We ran r2SCAN on NaBiF6 [R-3, No. 148] and found that its average volume per atom is 15.7 A^3/atom. Measurements on it find a volume of 16.36 Å³/atom (diffraction).

We ran r²SCAN+rVV10 on RaCd2As2 [P-3m1] and found that its calculated electronic band gap is 0.28 eV.

We ran r2SCAN on Y3S2 [P-3m1, No. 164] and found that its calculated electronic band gap is 0.00 eV.

When perovskite KNiF3 is calculated with r²SCAN+U, the bulk modulus B0 is 86 GPa. In the lab, it shows a bulk modulus of 83.41 GPa (perovskite, 298 K, isothermal, ultrasonic pulse).

We ran r2SCAN on Ti2TcRu [P4/mmm, No. 123] and found that its average volume per atom is 14.6 A^3/atom.

When Ca3SbH(BH4)2 [P21, No. 4] is calculated with HSE06, the calculated Eg (direct) is 2.71 eV and the calculated Eg^SOC is 2.61 eV.

When Cs2NaNbS4 [I-42m] is calculated with r²SCAN+rVV10 (remark: without LO-TO splitting), the ω_max(Γ) is 421 cm^-1.

When Mn2PdAu [I4/mmm] is calculated with r2SCAN, the formation energy per atom is -0.43 eV per atom.

When NaBiF4 [P4/mmm] is calculated with r2SCAN, the average volume per atom is 14.2 A^3/atom.

When LiLa2SbO6 [P21/c, No. 14] is calculated with r2SCAN, the total magnetic moment per atom is 0.00 μB/atom.

When K2O2 [P-62m, No. 189] is calculated with HSE06, the calculated Eg (direct) is 4.16 eV.

We ran r²SCAN, static, by perturbation theory on RbPb(CO3)F [P-6m2, No. 187] and found that its powder-averaged static SHG coefficient is 5.11 pm/V and its maximum static SHG coefficient for parallel polarizations is 7.40 pm/V.

When ZrOs2 [I4/mmm] is calculated with r2SCAN, the average volume per atom is 16.5 A^3/atom. In the lab, ZrOs2 (P63/mmc) shows a volume of 16.57 Å³/atom (diffraction).

We ran linear response in r²SCAN on PtCuBe [Cmcm] and found that its dimensionless e-ph coupling constant is 0.32.

When Ta3Ru2Pt [Pmma, No. 51] is calculated with r2SCAN, the hyperbolic window width ΔE is 0.00 eV, the metric chroma (C*) is 2, the CIELAB lightness is 79, the a* value is 1, the CIELAB yellow-blue coordinate b* is 2 and the minimum plasma frequency over polarization directions is 3.71 eV.

When Li6BeO4 [Pban, No. 50] (temperature: 300, bands: hse06, carriers: holes, doping: 19) is calculated with AMSET (r²SCAN's bands fitted to HSE06's, with spin-orbit coupling), the μh (AMSET, 300 K) is 4 cm²/(V s), the μh (AMSET, 300 K, second-best axis) is 4 cm²/(V s), the polar optical phonon (POP) fraction of intrinsic hole scattering at 300 K is 96 %, the intrinsic hole–polar-phonon scattering rate at 300 K is 176.9 per ps, the μp from AMSET at 300 K and 10¹⁹ holes/cm³ is 4 cm²/(V s) and the σ (p = 10¹⁹ cm⁻³, 300 K, AMSET) is 7 S/cm.

When Li2RhP2 [P4/mbm, No. 127] is calculated with r2SCAN, the ρ_calc is 4.19 g/cm^3, the decomposition energy ΔEd (compound minus competing phases) is -60 meV atom⁻¹, the cohesive energy (E_coh) is 3.94 eV per atom and the N(EF) is 0.18 per eV per atom.

We ran r2SCAN on ZrNb6Zn [P4mm, No. 99] and found that its ρ_calc is 8.18 g/cm^3 and its N(EF) is 1.131 per eV per atom.

We ran r²SCAN+rVV10 on LuZnAlC2 [P3m1, No. 156] and found that its total magnetic moment per atom is 0.00 μB/atom.

When BaPt [P63/mmc, No. 194] is calculated with r²SCAN+rVV10, the total magnetic moment per atom is 0.00 μB/atom.

We ran HSE06 on ZnGeO3 [R-3c] and found that its formation energy per atom is -1.55 eV per atom.

When ScZr3Fe8 [R3m, No. 160] is calculated with r2SCAN, the square root of the Fermi-surface average of v_F² is 3.47 10⁵ m/s and the squared plasma energy (ħω_p)² of the majority spin channel less that of the minority channel is 1.9 eV².

When vacancy-ordered double perovskite K2PdCl6 (temperature: 600, doping: 21) is calculated with scattering in proportion to the density of states in r²SCAN with spin-orbit coupling, the Seebeck coefficient at 600 K and an electron concentration of 10²¹ cm⁻³ with a scattering rate proportional to the density of states is -27 μV/K and the thermopower at 600 K for hole doping of 10²¹ cm⁻³ in the DOS scattering model is 166 μV/K.

We ran r²SCAN+rVV10 on Dy2MgO2Cl4 [P-4m2, No. 115] and found that its ρ_calc is 4.79 g/cm^3 and its decomposition energy ΔEd (compound minus competing phases) is 66 meV atom⁻¹.

When LaMgCd [P-6m2, No. 187] is calculated with isotropic Eliashberg theory in r²SCAN, the isotropic Eliashberg Tc (r2SCAN) is 3.4 K.

When La2BeO4 [P21/c, No. 14] is calculated with r2SCAN, the r2SCAN electronic dielectric constant is 4.51.

We ran G0W0@r²SCAN on ordered Ga0.5Al0.5As [P-4m2, No. 115] and found that its min. Eg^dir (G0W0, r2SCAN start) is 2.26 eV and its lowest direct bandgap relative to the fundamental bandgap (one-shot GW from r2SCAN) is 0.00 eV.

When Ge2(OH)3F [P31m, No. 157] is calculated with r2SCAN, the formation energy per atom is -1.23 eV per atom.

When LiCaP [P63/mmc] is calculated with HSE06, the calculated Eg (direct) is 2.36 eV.

When SnIF [Ama2, No. 40] is calculated with r2SCAN, the formation energy per atom is -1.43 eV per atom.

When Nb2Pd3Se8 [Pbam, No. 55] is calculated with r2SCAN, the ρ_calc is 6.19 g/cm^3, the decomposition energy ΔEd (compound minus competing phases) is -44 meV atom⁻¹ and the cohesive energy (E_coh) is 4.22 eV per atom.

We ran r²SCAN+rVV10 on K2Al2As2O7 [P63mc, No. 186] and found that its average volume per atom is 16.2 A^3/atom.